| Crystal | Symmetry | System | lab value | Functional | Remark | Theoretical electronic band gap [eV] |
|---|---|---|---|---|---|---|
| Ga2Sb2TeS3Se2 | #1 | on the lattice of Ga2Al2TeS3Se2 | - | MGGAC | - | 0.70 |
| VNbMoP3 (vanadium niobium molybdenum phosphide) | #146 | +1.6% biaxial strain in the (0001) plane, other dimensions held | - | DFT (PBEsol) | - | 0.00 |
| AgAuCuSbSe4 | #16 | - | - | DFT (r2SCAN) | - | 0.00 |
| GaAl4N2P3 | #119 | +1.6% biaxial strain in the (001) plane, other dimensions held | - | TPSS | doubtful: the gap is so narrow that the bands may be crossed or inverted | 0.04 |
| La2Fe2Al2C | C2/m | +0.8% biaxial strain in the (001) plane | - | hybrid DFT (HSE06) | - | 0.00 |
| Rb2H2Te | #15 | +1.6% biaxial strain in the (100) plane | - | hybrid DFT (HSE06) | - | 3.82 |
| Pd9Mg2Cd intermetallic | #164 | - | - | MS-B86bl | - | 0.00 |
| BaTiP2S8 | #147 | +4.5% biaxial strain in the (0001) plane, other dimensions held | - | DD-RSH-CAM | - | 1.81 |
| ordered Sr0.5Ca0.5S | #166 | +2% biaxial strain in the (10-10) plane | - | DD-RSH-CAM | - | 4.04 |
| CaAu5 intermetallic | #191 | - | CaAu5 (AuBe5 type, F-43m): band gap 0 eV (a metal, no gap) | hybrid DFT (HSE06) | - | 0.00 |
| zinc-blende BeS | F-43m | -1.5% biaxial strain in the (111) plane, other dimensions held | unstrained BeS (F-43m): band gap 5.5 eV | GW (G₀W₀@r2SCAN) | - | 4.58 |
| WTiRu6 intermetallic | #187 | - | - | hybrid DFT (HSE06) | - | 0.00 |
| PbSi5C2 | #38 | - | - | hybrid DFT (HSE06) | - | 0.00 |
| BaSrCdF6 | Imm2 | - | - | RS-DDH+SOC | - | 9.33 |
| Y2PtCuAl4 intermetallic | #38 | on the lattice of Sc2PtCuAl4 | - | hybrid DFT (HSE06) | - | 0.00 |
| Ba2ZrTiO6 | Fm-3m | -1.5% uniaxial strain along [111] | unstrained Ba2ZrTiO6 (alloy, Pm-3m): band gap 3.3 eV (diffuse reflectance) | TM | - | 2.40 |